DFT results

At the r2SCAN meta-GGA level, Al₅InN₆ (space group P3m1, No. 156) shows a cell volume per atom of 11 Å^3/atom.
According to revPBE, MoP (molybdenum monophosphide) (space group P6̄m2, No. 187) has a cell volume per atom of 15 Å^3/atom. When MoP (P-6m2) is measured, the volume is 14.35 Å³/atom (diffraction).
At the PBE+D3(BJ) level, In4S3Se3 (space group P2/m) shows a cell volume per atom of 24 Å^3/atom.
According to GGA-PBEsol, CrZrHfN₃ (space group Imm2, No. 44) (remark: doubtful) has a cell volume per atom of 11 Å^3/atom.
At the GGA-PBEsol level, InLa₃C (space group Pm3̄m, No. 221) shows a cell volume per atom of 28 Å^3/atom.
According to GGA-PBEsol, In₃Ni (space group Immm, No. 71) has a cell volume per atom of 21 Å^3/atom.
At the GGA-PBE level, Fe (space group Fm-3m) shows a cell volume per atom of 11 Å^3/atom. In experiments on it, the volume is 11.58 Å³/atom (diffraction).
According to PET-MAD-S 1.6 (machine-learned potential), ZrSi₅N₈ (space group I4̄, No. 82) has a cell volume per atom of 11 Å^3/atom.
At the PET-MAD-S 1.6 (machine-learned potential) level, AlY₂As₃ (space group P6̄m2, No. 187) shows a cell volume per atom of 23 Å^3/atom.
At the vdW-DF2 level, Cd2SSe (space group P-4m2) shows a cell volume per atom of 29 Å^3/atom.
According to AM05, orthorhombic NiTiSi has a cell volume per atom of 13 Å^3/atom. As measured, it has a volume of 13.19 Å³/atom (diffraction).
At the PET-OMAD-S (machine-learned potential) level, ordered Cd₀.₇₅Hg₀.₂₅Te (space group Cm, No. 8) shows a cell volume per atom of 34 Å^3/atom.